First-principles data

| compound | space group | functional | result | experiment |
|---|---|---|---|---|
| K3Cu3Nb2Se8 | C2/c, #15 | DFT-HSE06 | computed minimum direct band gap 2.55 eV | - |
| orthorhombic lanthanum indium oxide | - | DFT-HSE06 | computed minimum direct band gap 4.34 eV; density 7.16 g/cm^3; energy relative to competing phases -15 meV/atom | - |
| Mg2Ti3O8 | P63mc, #186 | r2SCANh | computed minimum direct band gap 4.22 eV; density 3.78 g/cm^3; energy relative to competing phases 50 meV/atom | - |
| TlSeS | C2 | DFT-HSE06 | computed minimum direct band gap 1.67 eV | - |
| Zn4InGaO7 | P63/mmc | DFT-HSE06 | computed minimum direct band gap 2.79 eV; computed band gap in the presence of spin-orbit coupling 2.78 eV | Zn4InGaO7 (amorphous): optical gap = 2.85 eV (298 K, nominal target composition, film Zn content differs, Tauc plot) |
| potassium metaarsenate | P212121, #19 | HSE06+D3 | computed minimum direct band gap 5.61 eV; density 3.18 g/cm^3; energy relative to competing phases 15 meV/atom | - |
| magnesia | F-43m, #216 | DFT-HSE06 | computed minimum direct band gap 5.30 eV | MgO (magnesia, Fm-3m): band gap = 7.8 eV |
| Mg2InSbN4 | Pmn21, #31 | DFT-HSE06 | computed minimum direct band gap 2.28 eV | - |
| Mg6Te5Se | C2/m, #12 | DFT-HSE06 | computed minimum direct band gap 1.18 eV; computed band gap in the presence of spin-orbit coupling 0.88 eV; density 4.75 g/cm^3; energy relative to competing phases 75 meV/atom | - |
| cadmium pyrotantalate | Fd-3m, #227 | DFT-HSE06 | computed minimum direct band gap 4.09 eV | - |
| lithium hexatitanate | C2/m, #12 | r2SCANh | computed minimum direct band gap 4.35 eV; density 3.28 g/cm^3; energy relative to competing phases 28 meV/atom | band gap = 3.52 eV (powder) |
| ThTa2O7 | C2/m, #12 | DFT-HSE06 | computed minimum direct band gap 4.29 eV | - |
| Zn2GeS4 | I-4, #82 | DFT-r2SCAN | computed minimum direct band gap 2.36 eV | - |
| gamma-Ca2SiO4 | Pnma | DFT-HSE06 | computed minimum direct band gap 6.06 eV | - |
| Ge2Te3 | C2 | DFT-HSE06 | computed minimum direct band gap 1.23 eV | - |
| orthorhombic germanium monoselenide | - | HSE06+D3 | computed minimum direct band gap 1.41 eV; density 5.42 g/cm^3; energy relative to competing phases -42 meV/atom | smallest direct gap = 1.21 eV (orthorhombic layered, 300 K, photoreflectance), density = 5.52 g/cm³ (orthorhombic) |
| Sn4Se3S | Pmn21, #31 | DFT-HSE06 | computed minimum direct band gap 0.59 eV | Sn4Se3S (alloy, Pnma): band gap = 0.99 eV (77 K) |
| Cu2MgGeTeSe3 | Cm | DFT-HSE06 | computed minimum direct band gap 1.05 eV | - |
| defect chalcopyrite cadmium gallium telluride | - | DFT-HSE06 | computed minimum direct band gap 1.95 eV; computed band gap in the presence of spin-orbit coupling 1.63 eV; density 5.49 g/cm^3; energy relative to competing phases -17 meV/atom | density = 5.63 g/cm³ (defect chalcopyrite, 298 K) |
| silver metatitanate | C2/c, #15 | DFT-HSE06 | computed minimum direct band gap 2.70 eV | - |
| Bi7O5F11 | C2, #5 | DFT-HSE06 | computed minimum direct band gap 5.31 eV; computed band gap in the presence of spin-orbit coupling 4.70 eV | band gap = 4.05 eV (UV-vis diffuse reflectance) |
| BeAl2SiN4 | I-4 | DFT-HSE06 | computed minimum direct band gap 4.68 eV; density 3.28 g/cm^3 | - |
| zirconium(IV) molybdate | Pmn21, #31 | DFT-HSE06 | computed minimum direct band gap 4.78 eV; computed band gap in the presence of spin-orbit coupling 4.63 eV | - |
| YAgTe2 | P-421m, #113 | DFT-HSE06 | computed minimum direct band gap 1.48 eV | - |